Simulation summary

formula  space group  case  measured  theory  result
hexagonal Mn₅Si₃  P6₃/mcm, No. 193  double counting: fixed, kelvin: 600  -  PBEsol+DMFT at 600 K with a fixed double counting  magnetic ions' share of the states at the poorer edge of the gap by DMFT, taken as 0 if there is no gap or a wide band sets it 0.0 %
chalcopyrite magnesium silicon nitride  I4̄2d, No. 122  -  -  r²SCAN  electronic permittivity by r2SCAN 4.16
MnP-type RhSb  -  -  volume 18.26 Å³/atom (diffraction)  r²SCAN  volume 18.6 Å³/atom
Ca2 I1 P1  R3̄m, No. 166  -  -  an optimally tuned hybrid (PBE-based)  tuned share of exact exchange at short range 26.5 %; spread of the Wannier function that it's tuned on 3.05 Å²
vacancy-ordered double perovskite rubidium hafnium chloride  -  -  -  r2SCAN+rVV10  bulk modulus 18 GPa
zirconium manganese silicide ZrMn₄Si₂  P4₂/mnm, No. 136  -  -  r²SCAN  largest atomic moment 2.83 μB; magnetisation 0.00 T; size of the spin polarisation at Fermi level 0.0 %; lead of parallel spins over the best other order -201.6 meV per magnetic atom
sodium hexachlorotitanate  Fm3̄m, No. 225  -  -  r2SCAN+rVV10  formation energy -1.93 eV/atom
barium bismuth chloride Ba₂BiCl  R3̄m, No. 166  -  -  r2SCAN+rVV10  bulk modulus 22 GPa
Ca2BiI  R-3m  -  -  HSE06  theoretical least direct gap 1.69 eV
TlLaSe2  R-3m  -  -  DD-r2SCANH with spin-orbit coupling  excess of the least direct gap over the band gap by DD-r2SCANH 0.50 eV
rubidium zirconium bromide Rb₂ZrBr₆  Fm3̄m, No. 225  -  -  r2SCAN+rVV10  volume 33.1 Å³/atom
NiAs-type RhBi  P63/mmc  -  band gap 0 eV (B8_1, a metal, no gap)  r²SCAN  theoretical band gap 0.00 eV
Ba2PI  R-3m  -  -  HSE06  theoretical least direct gap 1.91 eV
Ti-Rh-Al compound Ti₂Rh₅Al  Pbam, No. 55  -  -  r²SCAN  formation energy -0.91 eV/atom
I1 P1 Sr2  R3̄m, No. 166  -  -  r2SCAN+rVV10  net magnetic moment 0.00 μB/atom
Ba-Cu-Sn compound BaCu₂Sn₂  I4/mmm, No. 139  -  -  r²SCAN  formation energy -0.36 eV/atom
Ag1 I1 In2 S3  Cm, No. 8  -  -  r2SCAN+rVV10  net magnetic moment 0.00 μB/atom
Ba2 Br1 Sb1  R3̄m, No. 166  -  -  r2SCAN+rVV10  bulk modulus 24 GPa
strontium bismuth iodide Sr₂BiI  R3̄m, No. 166  -  -  r2SCAN+rVV10  formation energy -1.47 eV/atom
AgGa2S3I  Cm  -  -  r2SCAN+rVV10  formation energy -0.64 eV/atom
silver tetraiodozincate  I4̄2m, No. 121  -  -  r²SCAN  density 5.05 g/cm³; energy above competing phases 1 meV/atom; cohesive energy 2.23 eV/atom
calcium bismuth bromide Ca₂BiBr  R3̄m, No. 166  -  -  r2SCAN+rVV10  net magnetic moment 0.00 μB/atom
wurtzite-derived Mg₂PN₃  -  -  -  DD-r2SCANH  excess of the least direct gap over the band gap by DD-r2SCANH 0.73 eV
chalcopyrite CuAlS2  I-42d  -  density 3.47 g/cm³ (chalcopyrite)  r²SCAN  density 3.50 g/cm³; energy above competing phases -62 meV/atom; cohesive energy 4.32 eV/atom